Calculated properties

Within DFT-PBEsol, hexagonal Co3 Ge1 Si2 Ti3 (P-6, #174) is found to have an average volume per atom of 12.8 Å^3/atom.

Al4P3N (Amm2) was studied in GFN1-xTB (tight binding), where its incompressibility equals 72 GPa.

HfCoSi (F-43m) (-2.25% biaxial strain in the (110) plane) was studied in PET-OMat-S (machine-learned potential), where its average volume per atom equals 15.7 Å^3/atom.

Within PBEsol+U, monoclinic Cr1 F2 (P2$_{1}$/c, #14) (biaxially strained by +1.2% in the (100) plane) is found to have a largest atomic spin magnetic moment of 3.119 μ_B. Experimentally, unstrained Cr1 F2 (monoclinic distorted rutile, P21/c) has an ordered moment of 3.6 μB (for Cr, neutron powder diffraction).

CsCl-type AlRu (-2% strain applied along the [111] axis) was studied in DFT-PBE, where its DOS near E$_{F}$ (about ±0.2 eV) equals 0.762 states/eV per atom and its mean Fermi velocity ⟨v$_{F}$⟩ equals 5.718 10⁵ m/s.

trigonal Mo1 N3 Nb2 (P-3m1, #164) was studied in DFT-PBEsol, where its DOS near E$_{F}$ (about ±0.4 eV) equals 0.591 states/eV per atom.

monoclinic ordered CdMnSe$_{0.5}$Te$_{1.5}$ (Cm, #8) (biaxially strained by +1.5% in the (001) plane) was studied in DFT-PBEsol, where its a-axis lattice constant equals 14.77 Å, its b lattice parameter equals 4.508 Å, its c-axis lattice parameter equals 7.555 Å, its ρ equals 5.364 g cm⁻³, its mean distance to the closest neighbouring atom equals 2.637 Å and its minimum distance from Cd to its nearest neighbors equals 2.653 Å.

MnSbS3 (R-3) was studied in hybrid DFT (HSE06), where its theoretical lowest direct band-gap energy E$_{dir}$ equals 1.035 eV and its largest atomic spin magnetic moment equals 3.408 μ_B.

monoclinic Al1 Ga1 In4 S3 Se3 (Cm, #8) (biaxially strained by +2% in the (001) plane) was studied in PBE+D3(BJ), where its a-axis lattice constant equals 11.51 Å, its b lattice parameter equals 3.981 Å, its c-axis lattice parameter equals 13.16 Å, its ρ equals 5.233 g cm⁻³, its mean distance to the closest neighbouring atom equals 2.557 Å and its minimum distance from Se to its nearest neighbors equals 2.642 Å.

Within PBE+U, triclinic Li1 Mn1 O2 (P-1, #2) (biaxially strained by -4.5% in the (001) plane) is found to have a magnetic moment of 0.00 μ_B/atom.

Within LAK, hexagonal C2 Cu3 Pr1 (P6/mmm, #191) is found to have a theoretical energy band gap of 0.00 eV.

Within DFT (r2SCAN), orthorhombic O5 S1 Sn1 (Pnma, #62) (fixed TiSO$_{5}$ cell) is found to have a conduction-band effective mass of 0.52 m0.

trigonal C2 Si1 Ti1 (P3m1, #156) (P3m1-ordered, unlike-pair fraction 38%) was studied in DFT-PBEsol, where its conduction-band effective mass equals 0.86 m0.

Within PET-OMat-S (machine-learned potential), tetragonal As2 Mg2 Zn1 (I4/mmm, #139) is found to have an average volume per atom of 23.6 Å^3/atom.

Within DFT-PBEsol, monoclinic Ag1 Au1 In3 (C2, #5) is found to have an average In-site bond length (first coordination sphere) of 2.961 Å.

cubic Ba1 O6 Sn1 Sr1 Zr1 (F-43m, #216) was studied in SevenNet-l3i5 (machine-learned potential), where its average volume per atom equals 14.7 Å^3/atom.